Computed values

Task: estimate the LDA result for TiGaCl6 (R3).
Answer: V/N 21.9 A^3/atom

Q: What does PBEsol give for NiTi2 (Fm-3m)?
A: The V/N is 16.0 A^3/atom.
When NiTi2 (Fd-3m) is measured, the volume is 14.94 Å³/atom (diffraction).

Task: estimate the PBE result for Co2InNi (Cmmm).
Answer: V/N 13.5 A^3/atom

Q: What does rVV10 give for InGaSeTe2 (R3m)?
A: The V/N is 28.5 A^3/atom.

Task: estimate the PBEsol result for Zn6Se3TeS2 (P2).
Answer: V/N 20.0 A^3/atom

Task: estimate the LAK result for Sc2InN3 (P-3m1).
Answer: V/N 12.1 A^3/atom

Task: estimate the SevenNet-l3i5 (machine-learned potential) result for CuMnAs (Pmm2).
Answer: V/N 14.3 A^3/atom

Task: estimate the MACE-MPA-0 (machine-learned potential) result for Li7TaO6 (R3) (-0.5% uniaxial strain along [0001]).
Answer: V/N 9.6 A^3/atom

Q: What does PET-OMat-S (machine-learned potential) give for TaNbC (P3m1) (+3% biaxial strain in the (10-10) plane)?
A: The V/N is 14.7 A^3/atom.

Task: estimate the PET-OMat-S (machine-learned potential) result for GeSi3C (Cm) (+2% biaxial strain in the (001) plane).
Answer: V/N 16.9 A^3/atom

Task: estimate the PBE result for CdHgZnTe3 (P3m1).
Answer: V/N 34.1 A^3/atom

Q: What does MACE-MPA-0 (machine-learned potential) give for ordered Ga0.5In0.5P0.5As0.5 (R3m)?
A: The V/N is 25.3 A^3/atom.

Task: estimate the SevenNet-l3i5 (machine-learned potential) result for alpha-diplatinum silicide (at 5 GPa) (remark: doubtful).
Answer: V/N 15.4 A^3/atom
As measured, Pt2Si (I4/mmm) at ambient pressure has a volume of 15.49 Å³/atom (diffraction).

Q: What does SevenNet-0 (machine-learned potential) give for ZrSiO4 (zirconium(IV) silicate) (F-43m) (-0.5% biaxial strain in the (110) plane)?
A: The V/N is 23.9 A^3/atom.
In experiments on unstrained ZrSiO4 (I41/amd), the volume is 10.94 Å³/atom (diffraction).

Task: estimate the LDA result for 1T-LiTiS2 (P-3m1).
Answer: V/N 14.8 A^3/atom
Measurements on it find a volume of 16.03 Å³/atom (diffraction).

Q: What does GFN1-xTB (tight binding) give for ordered WSe1.75Te0.25 (P3m1)?
A: The V/N is 18.9 A^3/atom.

Q: What does r2SCAN+D3(BJ)-ATM give for Sr2CaHf3O9 (P4/mmm)?
A: The V/N is 13.8 A^3/atom.

Q: What does r2SCAN give for rutile WO2 (P42/mnm)?
A: The V/N is 11.1 A^3/atom.
In experiments on WO2 (P21/c), the volume is 11.09 Å³/atom (diffraction).

Task: estimate the PBEsol result for MnFeNi2 (Pmmm) (+0.8% biaxial strain in the (001) plane) (remark: not the ground state).
Answer: V/N 10.8 A^3/atom

Task: estimate the PET-MAD-S 1.6 (machine-learned potential) result for ordered GaP0.75As0.25 (Amm2).
Answer: V/N 20.8 A^3/atom

Q: What does r2SCAN give for K2BaMgP2O8 (P-3m1)?
A: The V/N is 13.1 A^3/atom.

Q: What does GFN1-xTB (tight binding) give for PtS2 (Pa-3)?
A: The V/N is 17.8 A^3/atom.
As measured, PtS2 (P-3m1) has a volume of 18.26 Å³/atom (diffraction).

Task: estimate the PBE result for Al3AsSb2 (Imm2) (-2% biaxial strain in the (001) plane).
Answer: V/N 27.3 A^3/atom

Q: What does r2SCAN give for AgBi2 (P6/mmm)?
A: The V/N is 28.3 A^3/atom.